Computed values

compound; symmetry; case; functional; result; experiment
monoclinic antimony sesquioxide; C2/m, #12; -; r2SCAN+D3(BJ); volume 15.2 Å³ per atom; Sb2O3 (Fd-3m): volume 17.34 Å³/atom (diffraction)
Y4GeBiSe2; Imma; -3% biaxial strain in the (001) plane, other dimensions held; DFT-PBEsol; "density of states within about 0.4 eV of the Fermi level 0.286 states/eV per atom; energy relative to the unstrained cell 31.15 meV/atom; mean in-plane stress, positive in tension -7.064 GPa"; -
tetragonal Ti8NiHg3; P4/mmm, #123; lattice fixed to that of Ti8NiZn3; DFT (r2SCAN); density of states within about 0.4 eV of the Fermi level 0.849 states/eV per atom; -
triclinic As2SO2; P1, #1; P1-ordered, unlike-pair fraction 44%; rev-vdW-DF2; energy relative to the C2 order -20.05 meV/atom; -
RuPd2Au6; Immm; -; DFT (r2SCAN); "density 16.53 g/cm³; mean distance to the nearest neighbour 2.834 Å; lattice constant a 4.047 Å; lattice constant b 8.610 Å; lattice constant c 8.625 Å; mean distance from the Au site to its 12 nearest neighbours 2.871 Å"; -
CO2; Pa-3; -; GW (G0W0 from PBE); calculated band gap 10.73 eV; -
orthorhombic Rb2NaFeBr6; Immm, #71; parallel (FM) spin order; optPBE-vdW; net magnetic moment 0.50 μB per atom; -
tetragonal Pd6NiBi; P4/mmm, #123; +2% uniaxial strain parallel to [001]; DFT-PBEsol; "density of states within about 0.2 eV of the Fermi level 1.443 states/eV per atom; spin polarisation near the Fermi level -42.47 %; largest spin moment on one atom 0.723 μB; magnetocrystalline anisotropy per volume (positive for an easy axis) -0.554 MJ/m³; orbital moment of the most magnetic element 0.095 μB; energy relative to the unstrained cell 1.109 meV/atom"; -
orthorhombic vanadium(IV) oxide; Cmcm, #63; +2.25% biaxial strain parallel to (001); mBEEF; largest spin moment on one atom 1.825 μB; -
orthorhombic aluminium(II) oxide; Imm2, #44; -3% biaxial strain parallel to (010); LAK; "energy relative to the unstrained cell 22.89 meV/atom; mean in-plane stress, positive in tension -8.203 GPa"; -
spinel cadmium indium oxide; Fd-3m, #227; -; mTASK; calculated band gap 2.65 eV; -
TaW2SnS8; P3m1; -; r2SCAN+D3(BJ); "lattice constant a 3.306 Å; lattice constant c 24.54 Å; density 6.607 g/cm³; mean distance to the nearest neighbour 2.463 Å; shortest distance from Sn to its first shell of neighbours 2.513 Å; longest distance from Sn to its first shell of neighbours 2.518 Å"; -